Relaxed structures from a DFT study of interstitial Ag in Y3Al5O12 (Ia-3d)

They can include metastable forms and reference structures, such as a clean host or a free molecule. Learned potentials proposed many of the starting structures, and made any amorphous part.

A periodic cell (AgAl20O48Y12, charge -1), relaxed in r2SCAN with forces of up to 0.35 eV/Å left:
81
Lattice="6.0052 6.0052 -6.0052 6.0052 6.0052 6.0052 6.0052 -6.0052 -6.0052" pbc="T T T"
O 11.739 0.526 -10.143
Al 10.517 -0.057 -8.979
Al 14.954 3.016 -8.954
O 13.131 2.493 -8.532
O 9.408 1.2 -8.404
Al 11.773 3.077 -7.353
O 8.21 3.296 -7.38
O 7.776 -0.326 -6.602
Al 9.123 4.554 -6.583
O 11.584 1.576 -6.406
O 12.697 4.267 -6.351
O 6.545 -4.211 -6.315
O 10.38 3.424 -6.126
Al 8.941 -1.47 -5.962
Al 6.001 0.004 -5.985
Y 9.046 1.596 -5.981
Y 14.956 4.478 -5.965
Al 6 5.973 -5.994
O 7.835 5.646 -5.842
O 6.581 1.767 -5.577
O 10.176 -0.39 -5.338
O 13.777 6.363 -5.335
O 8.344 -2.596 -4.737
O 14.336 2.638 -4.741
Y 11.928 3.001 -4.508
Y 5.989 -3 -4.441
Al 5.958 2.952 -4.429
Ag 8.785 4.416 -4.305
O 6.36 -0.625 -4.193
O 11.585 5.446 -4.189
O 12.297 0.593 -4.144
O 8.634 1.081 -3.577
O 15.346 4.777 -3.573
O 9.28 7.255 -3.587
O 13.201 8.332 -3.415
O 4.668 2.389 -3.346
Y 4.491 0.088 -3.053
O 7.063 3.336 -3.13
Al 7.475 -0.083 -2.956
Y 10.487 -0.08 -2.977
Al 14.915 3.004 -2.968
Y 13.479 6.005 -2.973
Al 14.967 8.958 -3.045
Al 10.461 6.066 -2.942
Al 8.903 2.677 -2.773
O 4.716 -2.337 -2.677
O 13.136 3.631 -2.61
Y 7.439 6.264 -2.576
O 10.739 2.304 -2.528
O 2.524 1.247 -2.39
O 8.633 -1.249 -2.333
O 9.324 5.095 -2.016
O 6.411 0.633 -1.774
O 11.648 6.654 -1.762
O 5.58 5.304 -1.714
Al 11.961 2.995 -1.455
Y 11.981 8.976 -1.456
Y 5.855 2.991 -1.412
O 3.508 3.383 -1.174
O 9.547 8.59 -1.165
O 8.393 2.585 -1.068
O 4.249 -0.13 -0.818
O 10.205 0.319 -0.513
O 7.764 6.324 -0.371
O 11.401 4.224 -0.318
Al 6.001 0.012 0.006
Y 2.947 1.524 0.039
Al 9.011 1.448 0.103
Y 9.006 4.491 0.087
Al 5.966 5.925 0.121
Al 8.978 7.499 0.097
O 5.344 1.768 0.426
O 6.561 4.183 0.448
O 11.417 10.191 0.432
O 10.227 6.391 0.651
O 9.638 2.595 1.264
Al 5.956 2.96 1.548
O 8.595 4.811 2.445
O 4.748 3.555 2.683
Al 7.44 6.011 3.041
O 6.28 5.357 4.204

A periodic cell (AgAl20O48Y12, charge -1), relaxed in r2SCAN with forces of up to 0.30 eV/Å left:
81
Lattice="6.0052 6.0052 -6.0052 6.0052 6.0052 6.0052 6.0052 -6.0052 -6.0052" pbc="T T T"
O 11.648 0.652 -10.183
Al 10.515 0.001 -8.999
Al 9.01 2.998 -8.948
O 13.227 2.414 -8.598
O 9.382 1.195 -8.374
Al 12.005 3.007 -7.448
O 8.385 3.34 -7.189
O 7.765 -0.402 -6.595
O 6.7 -4.13 -6.305
O 11.365 1.805 -6.337
O 12.63 4.206 -6.332
Al 8.981 -1.547 -6.085
Y 9.006 1.482 -5.963
Al 8.984 4.513 -6.025
Y 15.027 4.501 -5.973
Al 6.011 5.998 -5.98
Al 5.993 -0.01 -5.944
O 10.267 -0.441 -5.627
O 6.612 1.746 -5.604
O 7.776 5.644 -5.424
O 13.786 6.379 -5.373
O 14.43 2.647 -4.75
O 9.553 3.425 -4.769
O 8.497 -2.595 -4.744
Y 5.983 -3.003 -4.468
Al 6.026 2.967 -4.486
Y 11.991 3.018 -4.385
O 12.408 0.51 -4.283
O 11.676 5.571 -4.283
O 6.349 -0.649 -4.151
O 8.698 0.892 -3.807
O 15.425 4.787 -3.6
O 9.393 7.133 -3.599
Y 10.527 -0.524 -3.485
O 7.247 3.552 -3.376
O 4.817 2.373 -3.349
O 13.264 8.357 -3.346
Al 7.546 -0.11 -2.979
Y 4.497 -0.009 -2.957
Al 3.047 2.984 -2.994
Al 9.037 3.373 -2.978
Y 13.494 5.986 -2.993
Y 7.459 6.147 -2.994
Al 9.026 8.879 -2.951
Al 10.523 5.789 -2.911
O 10.948 3.98 -2.675
O 4.784 -2.407 -2.57
O 13.38 3.625 -2.598
O 2.628 1.2 -2.376
O 8.695 -1.314 -2.333
O 9.014 5.008 -2.168
Ag 10.464 1.61 -2.128
O 6.434 0.565 -1.782
O 5.679 5.393 -1.808
O 11.627 6.578 -1.734
Y 6.036 3.015 -1.508
Al 12.091 3.207 -1.468
Y 12.014 8.939 -1.464
O 3.648 3.325 -1.223
O 9.635 8.598 -1.174
O 8.419 2.649 -1.143
O 4.214 -0.385 -0.62
O 7.748 6.467 -0.542
O 10.219 0.345 -0.264
O 11.404 4.242 -0.189
Al 6.04 6.034 -0.054
Al 6.025 -0.001 -0.007
Y 3.027 1.491 0.034
Al 8.983 1.521 0.139
Y 8.957 4.555 0.095
Al 9.007 7.514 0.057
O 5.417 1.779 0.278
O 6.608 4.176 0.414
O 11.444 10.184 0.397
O 10.204 6.384 0.678
O 9.597 2.683 1.294
Al 6.072 2.857 1.48
O 8.619 4.788 2.479
O 4.825 3.343 2.625
Al 7.457 6.022 3.049
O 6.297 5.326 4.206

A periodic cell (AgAl20O48Y12, charge +4, net moment 1 μB), relaxed in HSE06 with forces of up to 0.25 eV/Å left:
81
Lattice="6.0052 6.0052 -6.0052 6.0052 6.0052 6.0052 6.0052 -6.0052 -6.0052" pbc="T T T"
O 11.774 0.607 -10.281
O 9.398 -1.236 -9.355
Al 10.559 0.067 -9.239
Al 9.003 2.989 -8.961
O 9.499 1.205 -8.442
O 13.282 2.202 -8.352
Al 11.946 3.04 -7.418
O 8.453 3.309 -7.167
Al 9.861 -0.895 -7.121
O 9.418 -2.585 -6.92
O 8.131 -0.25 -6.884
O 6.629 -4.255 -6.401
O 11.433 1.803 -6.304
O 12.645 4.209 -6.337
Al 9.046 4.475 -5.978
Y 15.03 4.46 -6.033
Al 12.026 5.945 -5.972
Al 6.064 5.956 -6.044
Y 9.015 1.571 -5.821
Ag 8.078 -1.667 -5.554
O 6.568 1.726 -5.567
O 10.312 -0.311 -5.497
O 7.834 5.597 -5.383
O 13.834 6.316 -5.387
O 14.438 2.635 -4.757
O 9.645 3.394 -4.723
Y 5.794 -3.175 -4.548
Y 12.03 3.015 -4.452
O 8.095 -3.139 -4.352
O 6.687 -0.718 -4.398
Al 5.975 2.977 -4.434
O 11.661 5.363 -4.188
O 12.445 0.588 -4.148
O 8.701 1.158 -3.563
O 9.425 7.101 -3.499
O 7.249 3.556 -3.338
O 13.242 8.388 -3.344
O 4.779 2.409 -3.222
Y 13.502 6.062 -3.09
Al 7.603 -0.071 -2.958
Y 10.569 -0.045 -2.974
Al 9.068 2.961 -2.951
Y 7.575 5.858 -3.033
Y 4.479 -0.006 -2.918
Al 10.552 5.895 -2.932
Al 9.165 8.867 -2.832
O 4.865 -2.381 -2.661
O 10.817 2.348 -2.615
O 13.235 3.586 -2.614
O 8.692 -1.319 -2.369
O 2.676 1.182 -2.323
O 9.398 4.717 -2.302
O 6.403 0.514 -1.832
O 5.479 5.343 -1.835
O 11.688 6.557 -1.751
Y 6.181 2.834 -1.468
Al 12.025 2.965 -1.503
Y 12.075 8.995 -1.454
O 8.415 2.575 -1.193
O 9.71 8.567 -1.118
O 4.247 -0.405 -0.594
O 10.248 0.315 -0.583
O 7.794 6.369 -0.612
O 11.446 4.201 -0.339
Al 9.022 1.437 -0.009
Y 8.964 4.448 0.046
Al 11.836 6.066 -0.011
Y 3.045 1.412 0.103
Al 6.104 6.066 0.124
Al 9.009 7.474 0.069
O 6.633 4.2 0.347
O 5.441 1.741 0.37
O 11.409 10.205 0.44
O 10.194 6.316 0.713
O 9.582 2.577 1.224
Al 6.024 2.982 1.508
O 8.671 4.757 2.453
O 4.802 3.546 2.646
Al 8.944 8.933 3.014
Al 7.544 5.968 3.072
O 6.4 5.318 4.241

A periodic cell (AgAl20O48Y12, charge +3), relaxed in HSE06 with forces of up to 0.28 eV/Å left:
81
Lattice="6.0052 6.0052 -6.0052 6.0052 6.0052 6.0052 6.0052 -6.0052 -6.0052" pbc="T T T"
O 11.781 0.573 -10.298
O 9.389 -1.228 -9.389
Al 10.557 0.064 -9.266
Al 9.029 2.99 -8.958
O 9.519 1.213 -8.469
O 13.195 2.233 -8.477
Al 12.006 2.976 -7.437
Al 9.87 -0.865 -7.152
O 8.448 3.302 -7.159
O 8.147 -0.192 -6.941
O 6.627 -4.263 -6.394
O 11.424 1.793 -6.269
O 12.647 4.192 -6.331
Y 15.014 4.444 -6.034
Al 9.046 4.477 -5.978
Al 6.075 5.949 -6.04
Al 12.028 5.936 -5.983
Y 9.03 1.571 -5.816
Ag 8.101 -1.636 -5.642
O 6.571 1.723 -5.562
O 10.303 -0.329 -5.504
O 7.841 5.6 -5.393
O 13.838 6.32 -5.395
O 14.427 2.626 -4.742
O 9.642 3.403 -4.713
O 8.221 -3.102 -4.501
Y 5.916 -3.198 -4.43
O 6.704 -0.717 -4.398
Al 5.983 2.98 -4.431
Y 12.022 3.017 -4.442
O 11.658 5.37 -4.188
O 12.422 0.582 -4.122
O 8.707 1.168 -3.561
O 9.407 7.105 -3.501
O 7.247 3.559 -3.327
O 13.239 8.392 -3.347
O 4.783 2.411 -3.226
Y 13.498 6.084 -3.1
Al 7.6 -0.06 -2.967
Y 10.554 -0.065 -2.957
Y 7.563 5.948 -2.956
Y 4.49 -0.034 -2.917
Al 9.059 2.982 -2.941
Al 10.54 5.905 -2.934
Al 9.033 8.858 -2.835
O 4.843 -2.368 -2.62
O 10.808 2.365 -2.596
O 13.229 3.584 -2.597
O 8.67 -1.31 -2.364
O 2.679 1.171 -2.328
O 9.394 4.733 -2.287
O 6.404 0.518 -1.833
O 5.482 5.361 -1.846
O 11.677 6.559 -1.747
Y 6.179 2.839 -1.463
Al 12.015 2.969 -1.473
Y 12.043 8.977 -1.459
O 8.42 2.578 -1.176
O 9.655 8.554 -1.121
O 3.442 3.436 -1
O 4.254 -0.412 -0.596
O 10.247 0.295 -0.589
O 7.803 6.308 -0.54
O 11.472 4.211 -0.31
Al 9.048 1.44 0.003
Al 11.834 6.063 0.003
Y 3.048 1.414 0.069
Y 8.994 4.438 0.068
Al 8.989 7.459 0.082
Al 6.107 6.054 0.15
O 5.434 1.733 0.37
O 6.604 4.184 0.362
O 11.404 10.188 0.428
O 10.2 6.324 0.728
O 9.632 2.567 1.234
Al 5.987 2.976 1.523
O 8.665 4.753 2.449
O 4.777 3.538 2.677
Al 8.949 8.938 3.023
Al 7.541 5.96 3.076
O 6.401 5.308 4.244

A periodic cell (AgAl20O48Y12, charge +2, net moment 1 μB), relaxed in HSE06 with forces of up to 0.23 eV/Å left:
81
Lattice="6.0052 6.0052 -6.0052 6.0052 6.0052 6.0052 6.0052 -6.0052 -6.0052" pbc="T T T"
O 11.695 0.62 -10.313
Al 11.034 -0.961 -9.929
O 13.237 2.429 -8.669
O 8.952 1.49 -8.197
Ag 10.533 0.413 -7.979
Al 12.03 3.049 -7.536
O 8.288 3.544 -7.144
O 7.79 -0.394 -6.6
O 6.656 -4.133 -6.408
O 11.482 1.752 -6.439
O 12.603 4.231 -6.379
Al 6.12 -5.853 -6.094
Y 14.862 4.502 -6.108
Al 9.034 -1.475 -6.024
Al 9.035 4.578 -5.96
Y 8.846 1.586 -5.903
O 6.598 1.72 -5.742
O 10.284 -0.307 -5.512
O 5.448 4.192 -5.412
O 7.842 5.744 -5.369
O 13.792 6.399 -5.41
O 8.443 -2.595 -4.796
O 14.399 2.65 -4.812
O 9.69 3.391 -4.808
Y 5.981 -2.97 -4.517
Al 6.096 2.767 -4.5
Y 12.003 3.057 -4.497
O 6.35 -0.602 -4.223
O 11.657 5.412 -4.238
O 12.383 0.666 -4.115
O 15.354 4.798 -3.679
O 8.68 1.159 -3.621
O 9.46 7.287 -3.613
O 7.337 3.377 -3.477
O 4.805 2.404 -3.379
O 13.159 8.528 -3.393
Al 9.042 -2.955 -3.035
Y 4.504 0.003 -2.995
Al 7.506 -0.02 -3.027
Al 9.063 3.006 -3
Al 14.988 2.991 -2.996
Al 10.543 6.022 -3.024
Y 13.518 6.036 -3.029
Y 7.622 6.154 -3.017
Y 10.496 0.031 -2.943
O 13.223 3.647 -2.673
O 4.764 -2.394 -2.616
O 10.813 2.416 -2.632
O 8.63 -1.208 -2.384
O 2.655 1.243 -2.372
O 9.369 4.832 -2.428
O 5.867 4.964 -2.324
O 6.39 0.591 -1.807
O 11.67 6.606 -1.82
Y 6.132 2.898 -1.518
Al 12.026 3.06 -1.525
Y 12.016 9.031 -1.538
O 8.466 2.632 -1.201
O 3.629 3.415 -1.249
O 9.639 8.671 -1.216
O 4.239 -0.319 -0.606
O 10.243 0.33 -0.562
O 7.775 6.392 -0.594
O 11.372 4.22 -0.379
Al 12.002 5.961 -0.052
Al 5.997 0.036 0.004
Al 9.043 1.507 0.046
Y 3.072 1.572 -0.011
Y 9.023 4.512 -0.02
Al 9.03 7.524 -0.005
Al 6.132 6.049 0.238
O 6.598 4.269 0.318
O 5.413 1.829 0.355
O 10.226 6.378 0.583
O 9.603 2.669 1.253
Al 5.961 3.079 1.47
O 8.627 4.862 2.389
O 4.787 3.715 2.626
Al 8.921 3.142 3.024
Al 7.523 6.043 3.073
O 6.366 5.429 4.256

A periodic cell (AgAl20O48Y12, charge +1), relaxed in HSE06 with forces of up to 0.17 eV/Å left:
81
Lattice="6.0052 6.0052 -6.0052 6.0052 6.0052 6.0052 6.0052 -6.0052 -6.0052" pbc="T T T"
O 11.702 0.668 -10.362
Al 10.918 -0.839 -9.928
O 13.236 2.419 -8.656
O 8.956 1.456 -8.215
Ag 10.692 0.504 -7.885
Al 12.04 3.048 -7.507
O 8.298 3.54 -7.144
O 7.787 -0.389 -6.571
O 6.668 -4.146 -6.423
O 12.612 4.267 -6.383
O 11.548 1.831 -6.303
Al 6.118 -5.871 -6.092
Y 14.851 4.493 -6.105
Al 9.05 -1.464 -6.024
Al 9.046 4.573 -5.961
Y 8.854 1.581 -5.937
O 6.582 1.746 -5.727
O 10.285 -0.306 -5.44
O 5.435 4.252 -5.389
O 7.852 5.734 -5.376
O 13.786 6.42 -5.415
O 8.442 -2.598 -4.803
O 14.364 2.601 -4.828
O 9.691 3.396 -4.805
Y 5.977 -2.987 -4.511
Al 6.081 2.828 -4.494
Y 12.005 3.085 -4.48
O 6.349 -0.599 -4.222
O 11.661 5.43 -4.235
O 12.401 0.64 -4.081
O 15.276 4.733 -3.79
O 8.691 1.152 -3.619
O 9.446 7.277 -3.612
O 7.37 3.348 -3.487
O 4.794 2.365 -3.396
O 13.144 8.549 -3.41
Al 9.033 -2.966 -3.034
Y 4.511 -0.001 -2.998
Al 7.506 -0.013 -3.03
Y 10.497 0.015 -2.955
Al 9.071 2.99 -3.005
Al 14.985 2.981 -3.024
Al 10.545 6.028 -3.018
Y 13.563 6.035 -3.009
Y 7.595 6.101 -3.036
O 13.232 3.639 -2.652
O 4.776 -2.404 -2.601
O 10.815 2.412 -2.625
O 8.619 -1.216 -2.396
O 2.661 1.231 -2.367
O 9.379 4.827 -2.425
O 5.825 4.91 -2.438
O 6.392 0.603 -1.809
O 11.675 6.608 -1.813
Y 6.115 2.917 -1.543
Al 12.029 3.054 -1.519
Y 12.022 9.021 -1.547
O 3.625 3.425 -1.261
O 8.463 2.636 -1.203
O 9.641 8.665 -1.215
O 4.244 -0.32 -0.607
O 10.233 0.329 -0.571
O 7.767 6.373 -0.611
O 11.378 4.214 -0.373
Al 6.004 0.052 0.006
Al 9.041 1.507 0.034
Y 3.067 1.576 -0.024
Y 9.023 4.505 -0.016
Al 12.001 5.969 -0.041
Al 9.018 7.509 -0.022
O 5.4 1.84 0.344
O 6.582 4.283 0.306
Al 6.13 6.077 0.265
O 10.216 6.366 0.57
O 9.604 2.662 1.247
Al 5.949 3.09 1.457
O 8.639 4.84 2.4
O 4.775 3.701 2.626
Al 8.924 3.097 3.032
Al 7.535 6.016 3.093
O 6.369 5.402 4.266

A periodic cell (AgAl20O48Y12, net moment 1 μB), relaxed in HSE06 with forces of up to 0.10 eV/Å left:
81
Lattice="6.0052 6.0052 -6.0052 6.0052 6.0052 6.0052 6.0052 -6.0052 -6.0052" pbc="T T T"
O 11.637 -0.056 -10.137
Ag 10.562 1.65 -9.374
Al 10.514 -0.66 -8.802
O 13.281 2.448 -8.681
O 9.398 0.454 -7.968
Al 12.036 3.052 -7.544
O 8.474 3.395 -7.269
O 7.687 -0.446 -6.469
O 11.446 1.811 -6.403
O 12.648 4.226 -6.357
O 6.571 -4.169 -6.226
Al 9.068 -1.436 -6.056
Y 9.015 1.481 -5.999
Al 9.051 4.524 -6.024
Y 14.998 4.505 -6.011
Al 5.996 5.951 -5.975
Al 12.023 6.006 -5.987
O 6.652 1.828 -5.678
O 10.266 -0.348 -5.364
O 7.827 5.653 -5.446
O 13.793 6.393 -5.384
O 8.539 -2.585 -4.808
O 14.354 2.561 -4.798
O 9.644 3.375 -4.824
Y 6.308 -2.6 -4.536
Al 6.029 3.028 -4.534
Y 12.001 3.004 -4.517
O 6.391 -0.409 -4.214
O 12.358 0.653 -4.205
O 11.65 5.385 -4.217
O 15.257 4.622 -3.744
O 8.682 1.23 -3.627
O 9.393 7.229 -3.627
O 4.822 2.461 -3.365
O 7.263 3.581 -3.415
O 13.244 8.413 -3.319
Y 10.512 0.012 -3.003
Y 4.528 0.115 -3.004
Al 7.538 0.075 -2.975
Al 9.026 3.012 -3.044
Al 14.945 2.953 -3.031
Y 13.522 5.93 -2.965
Y 7.509 6.011 -3.006
Al 10.518 6.013 -3.031
O 4.954 -2.045 -2.646
O 10.792 2.392 -2.623
O 13.183 3.569 -2.596
O 8.644 -1.183 -2.418
O 9.38 4.805 -2.433
O 2.627 1.272 -2.323
O 6.406 0.64 -1.758
O 11.645 6.629 -1.815
O 5.816 5.198 -1.671
Y 6.126 2.952 -1.466
Al 11.966 2.984 -1.453
Y 11.984 8.98 -1.506
O 8.415 2.637 -1.274
O 3.65 3.469 -1.293
O 9.602 8.646 -1.23
O 4.237 -0.31 -0.583
O 7.801 6.391 -0.628
O 10.214 0.393 -0.55
O 11.357 4.263 -0.382
Y 9.028 4.566 -0.095
Y 3.018 1.526 0.015
Al 8.968 1.531 -0.014
Al 6.042 5.999 0.029
Al 11.991 6.086 -0.019
Al 8.997 7.52 -0.024
O 11.377 10.137 0.255
O 5.409 1.809 0.387
O 6.683 4.209 0.443
O 10.237 6.43 0.582
O 9.344 2.806 1.142
Al 6.029 3.004 1.522
O 8.621 4.985 2.383
O 4.823 3.617 2.655
Al 8.839 3.322 2.932
Al 3.058 3.009 3.006
Al 7.475 6.125 3.032
O 6.37 5.463 4.225

A periodic cell (AgAl20O48Y12, charge -1), relaxed in HSE06 with forces of up to 0.16 eV/Å left:
81
Lattice="6.0052 6.0052 -6.0052 6.0052 6.0052 6.0052 6.0052 -6.0052 -6.0052" pbc="T T T"
Al 12.015 0.055 -11.884
O 11.699 0.613 -10.108
Al 9.072 -2.842 -8.964
Al 10.57 0.027 -8.905
Al 9.123 2.904 -8.894
Al 15.027 3.044 -8.885
O 13.268 2.448 -8.607
O 9.43 1.204 -8.297
Al 12.075 3.057 -7.463
O 8.446 3.344 -7.114
O 7.833 -0.322 -6.561
O 11.385 1.882 -6.367
O 6.452 -4.171 -6.291
O 12.659 4.271 -6.342
Al 6.106 0.056 -5.993
Al 11.967 0.146 -5.997
Al 9.028 4.563 -5.984
Y 15.032 4.551 -5.995
Al 9.019 -1.454 -5.94
Y 9.015 1.556 -5.891
O 6.713 1.864 -5.577
O 10.207 -0.316 -5.363
O 7.827 5.73 -5.387
O 13.838 6.419 -5.394
O 8.426 -2.596 -4.727
O 14.378 2.892 -4.733
O 9.617 3.446 -4.72
Al 6.06 3.063 -4.473
Y 12.02 3.074 -4.451
Y 6.032 -2.931 -4.438
O 6.387 -0.556 -4.174
O 12.122 0.763 -4.224
O 11.675 5.475 -4.188
O 8.625 1.287 -3.508
O 15.442 4.875 -3.538
O 9.427 7.243 -3.49
O 4.821 2.488 -3.349
O 7.236 3.683 -3.308
O 13.261 8.356 -3.293
Y 4.348 0.041 -3.099
Y 13.554 6.058 -2.991
Al 7.474 0.057 -2.948
Y 10.49 0.08 -2.92
Al 9.02 3.085 -2.931
Al 10.576 6.032 -2.916
Y 7.559 6.06 -2.9
O 4.872 -2.405 -2.585
O 10.775 2.476 -2.559
O 13.186 3.757 -2.549
O 8.634 -1.152 -2.352
O 9.428 4.841 -2.325
O 6.347 0.688 -1.758
O 11.768 6.66 -1.8
O 5.663 5.38 -1.684
Y 6.023 3.032 -1.483
Al 11.971 3.096 -1.437
Y 12.037 9.018 -1.443
O 8.379 2.749 -1.11
O 3.716 3.449 -1.112
O 9.583 8.687 -1.099
O 7.747 6.461 -0.714
O 10.257 0.392 -0.579
O 4.281 -0.331 -0.514
O 11.441 4.283 -0.29
Al 6.057 0.019 0.002
Al 9.049 1.561 0.028
Y 9.132 4.658 0.117
Al 8.956 7.515 0.211
Y 3.274 1.57 0.281
O 5.514 1.877 0.411
O 10.45 6.507 0.396
O 11.479 10.285 0.389
O 6.705 4.431 0.791
O 9.72 2.597 1.254
Al 6.051 3.001 1.627
O 8.559 6.442 1.563
Al 7.316 5.498 2.334
O 8.75 4.501 2.579
O 4.778 3.56 2.696
O 6.393 5.291 3.984
Ag 7.91 7.168 3.999

A periodic cell (AgAl20O48Y12, charge +5), relaxed in HSE06 with forces of up to 0.13 eV/Å left:
81
Lattice="6.0052 6.0052 -6.0052 6.0052 6.0052 6.0052 6.0052 -6.0052 -6.0052" pbc="T T T"
O 11.586 0.79 -10.172
Al 10.864 -0.772 -9.688
O 13.186 2.235 -8.576
O 9.374 1.328 -8.317
Ag 11.295 1.509 -8.28
Al 12.697 3.804 -7.867
O 8.383 3.393 -7.234
O 7.793 -0.366 -6.587
O 6.606 -4.198 -6.436
O 11.32 1.677 -6.359
O 12.684 4.276 -6.249
Al 9.032 -1.507 -6.028
Al 9.033 4.509 -6.026
Y 8.939 1.503 -5.932
Y 14.954 4.504 -5.941
Al 12.004 6.032 -5.921
O 6.61 1.814 -5.64
O 10.238 -0.39 -5.375
O 7.789 5.669 -5.417
O 13.817 6.418 -5.375
O 5.409 4.404 -5.232
O 8.423 -2.667 -4.785
O 14.39 2.588 -4.804
O 9.591 3.372 -4.787
Y 6.062 -2.906 -4.71
Y 12.008 3.023 -4.541
Al 6.095 2.934 -4.444
O 6.306 -0.622 -4.23
O 12.366 0.585 -4.186
O 11.691 5.388 -4.188
O 15.262 4.729 -3.668
O 8.647 1.196 -3.609
O 9.441 7.198 -3.6
O 13.197 8.419 -3.357
O 4.819 2.443 -3.342
O 7.235 3.625 -3.295
Al 7.453 0.076 -3.095
Y 4.452 0.158 -3.081
Y 7.715 5.909 -3.054
Y 10.519 0.017 -3.022
Al 9.072 2.993 -2.976
Al 14.937 2.97 -2.991
Al 10.591 5.996 -2.981
Y 13.552 5.98 -2.994
O 10.804 2.342 -2.681
O 13.201 3.615 -2.678
O 5.037 -2.53 -2.572
O 8.252 -1.386 -2.404
O 2.609 1.223 -2.382
O 9.455 4.777 -2.387
O 5.576 5.546 -2.028
O 6.349 0.544 -1.812
O 11.691 6.664 -1.794
Al 11.991 3.009 -1.581
Y 12.035 8.986 -1.513
Y 6.087 2.838 -1.449
O 8.451 2.61 -1.206
O 3.635 3.374 -1.238
O 9.606 8.701 -1.226
O 4.244 -0.372 -0.626
O 10.24 0.307 -0.59
O 7.754 6.327 -0.625
O 11.399 4.23 -0.445
Al 11.986 6.016 -0.061
Y 3.049 1.5 -0.041
Al 9.056 1.506 0.037
Y 9.033 4.503 -0.023
Al 8.975 7.502 -0.046
Al 6.043 5.93 0.137
O 6.59 4.185 0.318
O 5.39 1.776 0.396
O 10.216 6.394 0.559
O 9.634 2.682 1.256
Al 5.986 3.009 1.499
O 8.689 4.821 2.419
O 4.799 3.661 2.646
Al 3.153 2.934 2.93
Al 8.873 3.077 2.965
Al 7.511 5.998 3.024
O 6.363 5.342 4.211
Al 6.083 6.07 5.855

A periodic cell (AgAl20O48Y12, charge +5), relaxed in DD-RSH-CAM with forces of up to 0.22 eV/Å left:
81
Lattice="6.0052 6.0052 -6.0052 6.0052 6.0052 6.0052 6.0052 -6.0052 -6.0052" pbc="T T T"
O 11.564 0.821 -10.159
Al 10.848 -0.736 -9.7
O 13.173 2.196 -8.555
O 9.403 1.349 -8.322
Ag 11.294 1.506 -8.282
Al 12.71 3.755 -7.846
O 8.396 3.395 -7.238
O 7.798 -0.36 -6.573
O 6.59 -4.192 -6.437
O 11.327 1.657 -6.39
O 12.68 4.279 -6.254
Al 9.032 -1.507 -6.026
Al 9.031 4.509 -6.026
Y 8.931 1.502 -5.924
Y 14.949 4.505 -5.935
Al 12 6.032 -5.923
O 6.596 1.836 -5.642
O 10.242 -0.392 -5.389
O 7.787 5.672 -5.429
O 13.82 6.417 -5.387
O 5.417 4.427 -5.197
O 8.434 -2.67 -4.782
O 14.401 2.591 -4.808
O 9.577 3.366 -4.792
Y 6.074 -2.895 -4.712
Y 12.006 3.031 -4.543
Al 6.091 2.947 -4.436
O 6.304 -0.599 -4.243
O 12.368 0.57 -4.178
O 11.697 5.402 -4.186
O 15.267 4.728 -3.665
O 8.648 1.171 -3.593
O 9.443 7.194 -3.584
O 13.189 8.435 -3.358
O 4.824 2.447 -3.337
O 7.248 3.603 -3.295
Al 7.444 0.06 -3.088
Y 4.457 0.169 -3.094
Y 7.716 5.899 -3.067
Al 9.162 8.929 -3.077
Y 10.526 0.023 -3.024
Al 9.071 2.987 -2.977
Al 14.937 2.974 -2.989
Al 10.596 5.997 -2.981
Y 13.554 5.974 -2.993
O 10.806 2.356 -2.688
O 13.198 3.603 -2.685
O 5.073 -2.562 -2.575
O 8.212 -1.414 -2.411
O 2.611 1.226 -2.397
O 9.456 4.78 -2.405
O 5.58 5.573 -2.063
O 6.344 0.547 -1.818
O 11.698 6.65 -1.795
Al 11.992 3.009 -1.586
Y 6.1 2.829 -1.451
Y 12.035 8.981 -1.519
O 8.468 2.613 -1.203
O 3.607 3.372 -1.235
O 9.586 8.699 -1.228
O 4.241 -0.37 -0.599
O 10.24 0.309 -0.572
O 7.754 6.32 -0.599
O 11.417 4.227 -0.446
Al 11.987 6.021 -0.06
Y 3.055 1.5 -0.048
Al 9.055 1.507 0.038
Y 9.043 4.503 -0.031
Al 8.974 7.5 -0.043
Al 6.052 5.921 0.157
O 6.575 4.181 0.32
O 5.404 1.774 0.395
O 10.214 6.392 0.542
O 9.608 2.688 1.258
Al 5.979 3.007 1.495
O 8.688 4.826 2.434
O 4.794 3.647 2.646
Al 8.853 3.088 2.957
Al 7.515 6.001 3.031
O 6.364 5.359 4.216
Al 6.085 6.081 5.851
